{"compound": "CoAg2Ge2Te5", "space_group": "P21/c", "method": "r2SCAN+rVV10", "remark": "the magnetic order is undecided", "largest atomic magnetic moment [μB]": 1.20, "μ_0M_s [T]": 0.05, "abs((N_↑ − N_↓)/(N_↑ + N_↓)) at EF [%]": 65, "energy by which FM order is favored over the best competing order [meV per magnetic atom]": 0.0}
{"compound": "Pd7Co2Te6", "space_group": "C2", "method": "r2SCAN", "modulus of rigidity [GPa]": 32, "E [GPa]": 84}
{"compound": "kesterite ZnAg2SiS4", "method": "r2SCAN", "bulk elastic modulus [GPa]": 68}
{"compound": "Ta4Ge", "space_group": "P4/nbm", "method": "r2SCAN", "mean atomic volume [Å³/atom]": 17.4}
{"compound": "HfY2Si", "space_group": "C2/m", "method": "r2SCAN", "calculated density [g cm⁻³]": 6.37, "signed distance to the hull of all other phases (positive above) [meV/atom]": 80, "atomization energy per atom [eV atom⁻¹]": 5.30, "DOS(EF) [per eV per atom]": 0.68}
{"compound": "Sr2NiO4", "space_group": "R32", "method": "r2SCAN+U", "largest atomic magnetic moment [μB]": 1.60, "μ_0M_s [T]": 0.00, "abs((N_↑ − N_↓)/(N_↑ + N_↓)) at EF [%]": 100, "energy by which FM order is favored over the best competing order [meV per magnetic atom]": 12}
{"compound": "Cr6Se2S7", "space_group": "Cc", "method": "r2SCAN+rVV10", "calculated density [g cm⁻³]": 4.37, "signed distance to the hull of all other phases (positive above) [meV/atom]": 58, "atomization energy per atom [eV atom⁻¹]": 4.25, "DOS(EF) [per eV per atom]": 0.29}
{"compound": "Zn2Ag2O5", "space_group": "Pna21", "method": "r2SCAN+rVV10", "total magnetic moment per atom [μ_B/atom]": 0.00}
{"compound": "AlPtBiSe4", "space_group": "C2/m", "method": "r2SCAN+rVV10", "formation energy from the elements [eV atom⁻¹]": -0.57}
{"compound": "BiB3O6", "space_group": "C2", "method": "HSE06", "remark": "relaxed again to a b axis 13% longer than its try's", "B (HSE06) [GPa]": 53, "HSE06 shear modulus G [GPa]": 29, "elastic modulus E at the HSE06 level [GPa]": 73, "experimental value": "bulk modulus = 38 GPa (high-pressure powder XRD)"}
{"compound": "PtNi4Co3", "space_group": "P4/mmm", "method": "r2SCAN", "largest atomic magnetic moment [μB]": 2.14, "μ_0M_s [T]": 1.20, "abs((N_↑ − N_↓)/(N_↑ + N_↓)) at EF [%]": 64, "energy by which FM order is favored over the best competing order [meV per magnetic atom]": 68}
{"compound": "Ti4La2Ba2H3O9", "space_group": "P63/mmc", "method": "r2SCAN", "modulus of rigidity [GPa]": 72, "E [GPa]": 186}
{"compound": "GdBiO3", "space_group": "P63/mmc", "method": "r2SCAN", "formation energy from the elements [eV atom⁻¹]": -2.35}
{"compound": "Au5NiCaAs3", "space_group": "Pm", "system": "spin polarization neglected", "method": "r2SCAN", "calculated density [g cm⁻³]": 11.62, "atomization energy per atom [eV atom⁻¹]": 3.55, "DOS(EF) [per eV per atom]": 0.289}
{"compound": "rock-salt cobalt monohydride", "method": "r2SCAN", "modulus of rigidity [GPa]": 89, "E [GPa]": 226}
{"compound": "YW2O6", "space_group": "C2/m", "method": "r2SCAN+U", "modulus of rigidity [GPa]": 54, "E [GPa]": 145}